First-principles data

Crystal	Symmetry	Case	Method	Remark	Result	experiment
YNiAl2	Cmcm	on the r2SCAN structure	RPA	-	cohesive energy 4.42 eV per atom	-
orthorhombic iridium monosilicide	-	-	HSE06 hybrid DFT	-	magnetic moment 0.1 μB/atom	-
K2ZnSn2Se6	P4/ncc	-	DFT (PBEsol)	-	volume 29 Å³/atom	volume = 29.55 Å³/atom (293 K, diffraction)
KY(TeO3)2	Pnma	-	r2SCAN meta-GGA	-	volume 18 Å³/atom	volume = 17.39 Å³/atom (298 K, diffraction)
rutile NiF2	P42/mnm	-	B3LYP	-	lattice constant a 4.710 Å; lattice constant c 3.103 Å	a = 4.65, c = 3.08 Å (rutile)
yellow-phase CsSnI3	Pnma	-	r2SCAN meta-GGA	-	volume 45 Å³/atom	volume = 43.59 Å³/atom (300 K, diffraction)
γ-copper(I) iodide	-	-	PBE+D3	-	static dielectric constant 8	static permittivity = 6.5
manganese phosphorus trisulfide	C2/m	-	r2SCAN+D3	D3 may have made this false	volume 20 Å³/atom	-
hP12-WB2	P63/mmc	-	HSE06 hybrid DFT	-	isotropic shear modulus 252 GPa; isotropic Young's modulus 609 GPa; isotropic Poisson's ratio 0.209; elastic constant C11 645 GPa; elastic constant C12 151 GPa; elastic constant C13 198 GPa	-
orthorhombic europium(III) fluoride	-	-	HSE06 hybrid DFT	-	formation energy -3.9 eV/atom	formation enthalpy = -1636 kJ/mol (298 K)
CuCd(SeO3)2	P21/c	-	HSE06 hybrid DFT	-	theoretical least direct gap 4.00 eV	-
δ-cesium lead iodide	Pnma	-	rVV10	-	formation energy -1.1 eV/atom	formation enthalpy = -538.9 kJ/mol (solution calorimetry in DMSO)